DFT results

Measurements on unstrained KTaO3 (Pm-3m) find a smallest direct gap of 4.35 eV (single crystal, spectroscopic ellipsometry). Calculations on cubic KTaO$_3$ (+0.5% axial strain in the [110] direction) with HSE06 hybrid DFT yield a calculated smallest direct gap of 4.120 eV. With evGW@r2SCAN, we obtain for NaZnSO$_4$F (space group #15) a calculated smallest direct gap of 8.965 eV. In the lab, ScCuS2 (P3m1) shows a smallest direct gap of 2.3 eV (optical absorption). Calculations on ScCuS$_2$ (space group #166) with HISS+SOC yield a calculated smallest direct gap of 3.750 eV. Calculations on Ga$_3$AlP$_2$As$_2$ (space group #25) (P = 0.5 GPa) with WC yield a calculated smallest direct gap of 1.215 eV. With DFT (PBEsol), we obtain for Cs$_2$MgH$_4$ (space group #139) (-1.6% axial strain in the [100] direction) a calculated smallest direct gap of 3.113 eV. Calculations on ScInAl$_2$N$_4$ (space group #160) (+1.5% (0001) biaxial strain) with HSE06 hybrid DFT yield a calculated smallest direct gap of 3.706 eV. With MGGAC, we obtain for NaCuSe (space group #63) (P = 2 GPa) a calculated smallest direct gap of 2.352 eV. With HSE06 hybrid DFT, we obtain for In$_2$LuAlS$_6$ (space group #146) (using the Y$_2$LuAlS$_6$ cell parameters) a calculated smallest direct gap of 2.262 eV. With HSE06 hybrid DFT, we obtain for AgLiIn$_2$Se$_4$ (space group #82) (using the NaLiIn$_2$Se$_4$ cell parameters) a calculated smallest direct gap of 1.646 eV. In experiments on ZnTe (P63mc), the band gap is 2.3 eV (nanostructure, micro-photoluminescence of single nanowires at room temperature). Calculations on wurtzite ZnTe (space group #186) (sheared by +3.38% between the [1$\bar{1}$00] and [11$\bar{2}$0] axes) with DFT-LDA yield a calculated smallest direct gap of 0.953 eV. As measured, unstrained PbO (P4/nmm) has a smallest direct gap of 2.84 eV (300 K, optical absorption). Calculations on α-PbO (space group #129) (-3% axial strain in the [001] direction) with HSE06 hybrid DFT yield a calculated smallest direct gap of 3.293 eV. Calculations on ScGaAl$_2$N$_4$ (space group #25) with r2SCAN+SOC yield a calculated smallest direct gap of 3.122 eV. In the lab, KNa2Sb (Fm-3m) shows a band gap of 1.0 eV (cubic, AlCu2Mn type, p-type). Calculations on KNa$_2$Sb (space group #225) with TASK yield a calculated smallest direct gap of 3.052 eV. Calculations on Ga$_3$Al$_3$B$_2$Sb$_8$ (space group #160) with HISS+SOC (remark: doubtful: the gap is so narrow that the bands may be crossed or inverted) yield a calculated smallest direct gap of 0.062 eV. Calculations on BaSeO$_4$ (space group #141) (using the SrSeO$_4$ cell parameters) with mBEEF yield a calculated smallest direct gap of 5.059 eV. Calculations on CdZn$_3$S$_3$Te (space group #156) (P = 1 GPa) with AM05 yield a calculated smallest direct gap of 0.241 eV.